DFT results

Eu2ZnSiP (Cmc2_1) was studied in PBE+U, where its magnetization M equals 2.8 Bohr magnetons per atom.

LaZn2AlAs (P4/nmm) was studied in DFT-PBEsol, where its formation energy per atom equals -0.5 eV atom⁻¹.

Within PET-OMAD-S+D3(BJ) (machine-learned potential), Zn2NBr (P3m1) is found to have a cell volume per atom of 17 Å³/atom.

Measurements on TiO2 (I41/amd) find a static permittivity of 31 (anatase, average over directions). anatase TiO2 was studied in DFT-PBEsol, where its static εr equals 49.

WTiO4 (I-4m2) (+2.4% shear strain between [100] and [001]) was studied in DFT-PBE, where its electronic DOS in a window of about ±0.2 eV centered on the Fermi energy equals 0.334 states/eV per atom, its elastic strain energy equals 1.188 meV atom⁻¹ and its shear stress component equals 1.387 GPa.

Measurements on MgTe (P63mc) find a volume of 33.00 Å³/atom (diffraction). Within DFT-PBE, NiAs-type MgTe (P63/mmc) is found to have a cell volume per atom of 27 Å³/atom.

Within HSEsol, TiSiN2O (Cc) (+0.5% uniaxial strain along [001]) is found to have a calculated energy gap of 3.8 eV.

Measurements on SiC (P63mc) find a Young's modulus of 405 GPa (4-layer polytype, ceramic, mixed 4H/6H, powder with 3.36 wt% O, 3.15 g/cm3), a C11 of 502 GPa (hexagonal (4H, 6H), single crystal, one value given for both 4H and 6H), a C12 of 95 GPa (hexagonal (4H, 6H), single crystal, one value given for both 4H and 6H), a C13 of 52 GPa (4H, 300 K) and a C33 of 553 GPa (4H, 300 K). Measurements on SiC (α, P63mc) find a shear modulus of 177 GPa (ceramic, sintered). 4H-SiC (P63mc) (started as P63mc) was studied in PET-OMAD-S (machine-learned potential), where its isotropic shear modulus μ (Hill approximation) equals 177.1 GPa, its Young's modulus E in the Hill approximation equals 415.9 GPa, its C11 equals 473.3 GPa, its C12 equals 112.4 GPa, its C13 equals 53.45 GPa and its C33 equals 530.5 GPa.

ScInAlN3 (Imm2) was studied in SevenNet-l3i5 (machine-learned potential), where its cell volume per atom equals 11 Å³/atom.

CdZnO2 (P3m1) (-2.25% biaxial strain in the (0001) plane) was studied in HSE06+D3(BJ), where its calculated direct gap Eg,dir equals 1.079 eV.

Within SevenNet-0 (machine-learned potential), WMoN2 (Pmm2) is found to have an isotropic shear modulus μ (Hill approximation) of 90.17 GPa, a Young's modulus E in the Hill approximation of 248.2 GPa, a Poisson's ratio from the Hill-averaged bulk and shear moduli of 0.376, a polycrystalline P-wave velocity of 6.088 km/s, a transverse elastic wave velocity in the polycrystal of 2.711 km/s and a Debye characteristic temperature from elastic data of 417.0 K.

HgZnS2 (P6_3mc) (+0.75% uniaxial strain along [1-100]) was studied in DFT-r2SCAN, where its cell volume per atom equals 23 Å³/atom.